With optB88-vdW, we obtain for hexagonal AsMn a Mn spin moment of 2.87 μB and an As spin moment of 0.11 μB. Experiment gives it an ordered moment of 2.7 μB (powder, for Mn, 293 K, form factor extrapolated to H = 0, neutron diffraction) and an ordered moment of 0.23 μB (NiAs type, for As, magnitude only, polarized neutron diffraction).

With optB88-vdW, we obtain for BaMnO3 (P63mc) a Mn spin moment of 2.19 μB. In experiments on BaMnO3 (hexagonal, P63/mmc), the ordered moment is 3 μB (for Mn, 1.8 K).

With PBEsol, we obtain for Cu2Sb-type Mn2Sb a Mn spin moment of 2.97 μB. Experimentally, it has an ordered moment of 2.13 μB (Cu2Sb type, for Mn, M(I) site).

With vdW-DF3-opt2, we obtain for rocksalt MnO (Fm-3m) a Mn spin moment of 4.00 μB. Experiment gives it an ordered moment of 5 μB (for Mn, neutron diffraction).

Calculations on AlB2-type B2Mn with optB86b-vdW yield a Mn spin moment of 2.20 μB. As measured, it has an ordered moment of 2.6 μB (powder, for Mn, neutron diffraction).

Calculations on spinel Cr2MnS4 with r2SCAN yield a Mn spin moment of 4.15 μB. Experimentally, it has an ordered moment of 4.7 μB (for Mn, at 4.2 K, by neutron diffraction).

Calculations on GeMnO3 (Pbca) with RPBE yield a Mn spin moment of 4.13 μB. Experimentally, it has an ordered moment of 4.37 μB (orthorhombic, for Mn, 1.1 K, Mn I site).

With r2SCAN+D4, we obtain for hauerite (MnS2) a Mn spin moment of 4.25 μB. In experiments on MnS2 (Pa-3), the ordered moment is 5 μB (pyrite, for Mn).

Calculations on MnV2O4 (Fd-3m) with RPBE yield a Mn spin moment of 3.80 μB and a V spin moment of 1.43 μB. When it is measured, the ordered moment is 4.2 μB (for Mn, roughly, at 5 K, by neutron diffraction, on a powder) and the ordered moment is 1.3 μB (for V, roughly, at 5 K, by neutron diffraction, on a powder).

With LDA, we obtain for B4Mn (P21/c) a Mn spin moment of 0.00 μB.

Calculations on MnSn2 (I4/mcm) with r2SCAN yield a Mn spin moment of 3.62 μB. Experiment gives it an ordered moment of 2.33 μB (for Mn, neutron diffraction).

Calculations on Mn2SiO4 (Pnma) with revPBE+D3 (remark: D3 may have made this false) yield a Mn spin moment of 4.13 μB. Experimentally, Mn2SiO4 (Pnma) has an ordered moment of 4.33 μB (tephroite, single crystal, for Mn, 20 K, M2 site, antiferromagnetic component, in applied magnetic field, polarized neutron diffraction).